{"compound": "6H-perovskite Ba3BiRu2O9", "method": "r2SCAN + SOC", "μ_orb of Ru (spins ∥ b) [Bohr magnetons]": 0.016, "orbital magnetic moment of ruthenium with spins along [1 0 0.04] [Bohr magnetons]": 0.017}
{"compound": "cubic bismuth ruthenate (100)/cubic LuRh2(100) interface", "method": "r2SCAN+rVV10", "contact potential difference Φ(film) − Φ(substrate) [eV]": 1.35}
{"compound": "V6WFe5", "space_group": "Immm", "method": "r2SCAN + SOC", "local orbital moment on W for spin quantisation along the c axis [Bohr magnetons]": -0.015, "μ_orb of W (spins ∥ b) [Bohr magnetons]": -0.014}
{"compound": "Cu3NbSe2S2", "space_group": "Cmm2", "system": "Mg on Cu's site, site 4c at 0.25 0.25 0.48", "method": "r2SCAN with HSE06 band edges", "remark": "further charges may be stable", "number of singly occupied orbitals in the -1 charge state": 2}
{"compound": "CoCrV4O12", "space_group": "No. 1", "method": "r2SCAN+U", "root mean square displacement (RMSD) of V along the crystallographic a axis at 298 K [Å]": 0.083, "rms displacement of V along the b axis at 298 K [Å]": 0.091, "rms thermal displacement of V atoms parallel to c at 298 K [Å]": 0.090, "root mean square displacement (RMSD) of O along the crystallographic a axis at 298 K [Å]": 0.113, "rms displacement of O along the b axis at 298 K [Å]": 0.117, "rms thermal displacement of O atoms parallel to c at 298 K [Å]": 0.116}
{"compound": "I41md NbAs(001) on Pnma NaMgF3(101)", "method": "r2SCAN+rVV10", "remark": "this method failed a lab check: work of separation", "W_sep [J m-2]": 0.34}
{"compound": "lanthanum tritelluride", "space_group": "No. 63", "system": "CB electrons", "method": "r2SCAN + SOC", "remark": "The undoped crystal's own electrons and holes change the coefficient by 10 μV/K or more up to 10²¹ per cm³ at 300 K, up to 10²¹ at 600 K and up to 10²¹ at 900 K, and the second set's often at heavier doping and lower temperature too. Those values hang on the overlap, and on giving electrons and holes the same relaxation time. r2SCAN can close a real gap. HSE06 gives these bands no gap", "thermoelectric power at 900 K and a carrier density of 1e+18 cm⁻³ [μV/K]": -6, "thermoelectric power at 900 K and a carrier density of 1e+19 cm⁻³ [μV/K]": -6, "thermoelectric power at 900 K and a carrier density of 1e+20 cm⁻³ [μV/K]": -5}
{"compound": "hcp Dy", "space_group": "P63/mmc", "method": "PBE0", "mean atomic volume [Å³ per atom]": 33.1, "measured": "volume 31.52 Å³/atom (diffraction)"}
{"compound": "Zr2Co2Ir2ZnAl", "space_group": "No. 115", "method": "r²SCAN", "Ir quadrupolar coupling magnitude [MHz]": 42.3, "highest nuclear quadrupole resonance frequency of iridium [MHz]": 23.4}
{"compound": "Sr2MgGa2", "space_group": "P4/mbm", "method": "r²SCAN", "free-carrier plasma frequency [eV]": 3.69, "root-mean-square Fermi velocity [×10⁵ m/s]": 4.64, "ρλ [×10⁻¹⁶ Ω m²]": 18.0, "min. plasma freq. [eV]": 3.06, "plasma frequency along the direction where it is highest [eV]": 3.96, "ρ × λ (best axis) [×10⁻¹⁶ Ω m²]": 16.6}
{"compound": "Si2ON2", "space_group": "Cmc21", "system": "Si on N's site", "method": "r2SCAN with HSE06 band edges", "remark": "further charges may be stable", "number of singly occupied orbitals in the +2 charge state": 1}
{"compound": "CaBiRuO6", "space_group": "No. 163", "method": "r2SCAN + SOC", "orbital magnetic moment of ruthenium with spins along [0.09 0 1] [Bohr magnetons]": -0.019, "orbital magnetic moment of oxygen with spins along [0.09 0 1] [Bohr magnetons]": 0.002, "Ru orbital magnetic moment (spin quantization axis along [120]) [Bohr magnetons]": -0.014, "O orbital magnetic moment (spin quantization axis along [120]) [Bohr magnetons]": 0.002}
{"compound": "CaIrGe", "space_group": "No. 129", "method": "r²SCAN", "Ir quadrupolar coupling magnitude [MHz]": 135, "highest nuclear quadrupole resonance frequency of iridium [MHz]": 67.7}
{"compound": "La2W2O9", "space_group": "P-1", "system": "W on La's site, site 2i at 0.12 0.41 0.27, in the growth that favours it most", "method": "r2SCAN with HSE06 band edges", "E_form (EF at midgap) [eV]": -0.69}
{"compound": "Ba6Hf5S16", "space_group": "No. 139", "method": "HSE06 + SOC", "σa/τ (undoped, 600 K) [×10¹⁸ per Ω m s]": 4e-05}
{"compound": "scandium(III) selenite", "space_group": "No. 176", "system": "for T = 300 K", "method": "r²SCAN", "lattice thermal conductivity (kL) [W/(m K)]": 1.7, "κL (isotopically pure) [W/(m K)]": 1.7, "polycrystalline lattice thermal conductivity (100 nm grain size) [W/(m K)]": 1.4, "lattice component of thermal diffusivity [mm²/s]": 0.85, "heat-capacity-weighted mean anharmonic linewidth relative to frequency (%)": 3.2}